Calculated properties

the RPA on formation and cohesion (on r²SCAN's orbitals) gives defect chalcopyrite ZnGa₂Se₄ (space group I4̄) a cohesive energy by the RPA of 3.09 eV per atom and a formation energy by the RPA of -0.80 eV per atom. the RPA on formation and cohesion (on r²SCAN's orbitals) predicts that Mg₄Pd₃ (space group R3̄) has a cohesive energy by the RPA of 2.94 eV per atom and a formation energy by the RPA of -0.62 eV per atom. the RPA on formation and cohesion (on r²SCAN's orbitals) gives CaNi4As2 (space group P42/mnm) a cohesive energy by the RPA of 3.96 eV per atom. the RPA on formation and cohesion (on r²SCAN's orbitals) gives Cu3TaTe4 (space group P-43m) a cohesive energy by the RPA of 3.68 eV per atom and a formation energy by the RPA of -0.337 eV per atom. the RPA on formation and cohesion (on r²SCAN's orbitals) predicts that Ni₅Zn₃ (space group Cmmm) has a cohesive energy by the RPA of 3.26 eV per atom and a formation energy by the RPA of -0.181 eV per atom. In experiments on PbO2 (P42/mnm), the cohesive energy is 3.3235 eV per atom (tetragonal, 0 K) and the formation enthalpy is -277.4 kJ/mol, or -0.9584 eV/atom (tetragonal, 298 K). the RPA on formation and cohesion (on r²SCAN's orbitals) gives rutile PbO₂ a cohesive energy by the RPA of 3.58 eV per atom and a formation energy by the RPA of -0.94 eV per atom. the RPA on formation and cohesion (on r²SCAN's orbitals) gives scheelite ZrGeO₄ a cohesive energy by the RPA of 6.10 eV per atom. Experimentally, BaO (Fm-3m) has a cohesive energy of 235 kcal/mol (atomization energy per formula unit) and a formation enthalpy of -553.5 kJ/mol (NaCl type, 298 K). the RPA on formation and cohesion (on r²SCAN's orbitals) gives NaCl-type BaO a cohesive energy by the RPA of 4.93 eV per atom and a formation energy by the RPA of -2.81 eV per atom. the RPA on formation and cohesion (on r²SCAN's orbitals) predicts that Sr₂(O₂)F₂ (space group C2/m) has a cohesive energy by the RPA of 4.73 eV per atom and a formation energy by the RPA of -3.16 eV per atom. the RPA on formation and cohesion (on r²SCAN's orbitals) predicts that Zn5SeS4 (space group I-4m2) has a cohesive energy by the RPA of 2.88 eV per atom and a formation energy by the RPA of -1.00 eV per atom. the RPA on formation and cohesion (on r²SCAN's orbitals) gives half-Heusler LiMgSb a cohesive energy by the RPA of 2.57 eV per atom and a formation energy by the RPA of -0.721 eV per atom. the RPA on formation and cohesion (on r²SCAN's orbitals) predicts that SrCaMgP2 (space group Cmc21) has a cohesive energy by the RPA of 3.47 eV per atom and a formation energy by the RPA of -1.24 eV per atom. As measured, ScP (Fm-3m) has a cohesive energy of 1062 kJ/mol (heats of formation) and a formation enthalpy of -343 kJ/mol (298 K, Knudsen effusion at 1767-2209 K). the RPA on formation and cohesion (on r²SCAN's orbitals) gives rock-salt ScP a cohesive energy by the RPA of 5.26 eV per atom and a formation energy by the RPA of -1.62 eV per atom. the RPA on formation and cohesion (on r²SCAN's orbitals) gives Pt₂Bi₃ (space group P6₃/mmc) a cohesive energy by the RPA of 3.96 eV per atom and a formation energy by the RPA of -0.22 eV per atom. the RPA on formation and cohesion (on r²SCAN's orbitals) predicts that Ti₄Os₃Be (space group P4/mmm) has a cohesive energy by the RPA of 6.53 eV per atom. the RPA on formation and cohesion (on r²SCAN's orbitals) gives ScNi₄Sn (space group F4̄3m) a cohesive energy by the RPA of 4.45 eV per atom. Measurements on NaBr (Fm-3m) find a cohesive energy of 139.5 kcal/mol, or 3.025 eV per atom (298 K). Measurements on NaBr (cubic, Fm-3m) find a formation enthalpy of -361 kJ/mol (298 K). the RPA on formation and cohesion (on r²SCAN's orbitals) gives NaBr (space group P6₃/mmc) a cohesive energy by the RPA of 2.90 eV per atom and a formation energy by the RPA of -1.81 eV per atom. the RPA on formation and cohesion (on r²SCAN's orbitals) gives NaBaTeF (space group P4/nmm) a cohesive energy by the RPA of 3.93 eV per atom and a formation energy by the RPA of -2.50 eV per atom. the RPA on formation and cohesion (on r²SCAN's orbitals) predicts that Ti₃IrO (space group Cmcm) has a cohesive energy by the RPA of 6.21 eV per atom. the RPA on formation and cohesion (on r²SCAN's orbitals) predicts that Co₈Pt₃ (space group C2/m) has a cohesive energy by the RPA of 4.71 eV per atom. the RPA on formation and cohesion (on r²SCAN's orbitals) gives Cu3Be (space group P4/mmm) a cohesive energy by the RPA of 3.27 eV per atom and a formation energy by the RPA of -0.034 eV per atom. the RPA on formation and cohesion (on r²SCAN's orbitals) predicts that ZrFeCo (space group Imma) has a cohesive energy by the RPA of 5.04 eV per atom. the RPA on formation and cohesion (on r²SCAN's orbitals) gives Fe₂CoSn (space group F4̄3m) a cohesive energy by the RPA of 3.94 eV per atom. the RPA on formation and cohesion (on r²SCAN's orbitals) predicts that ZrTi₂Al₅ (space group I4/mmm) has a cohesive energy by the RPA of 4.39 eV per atom.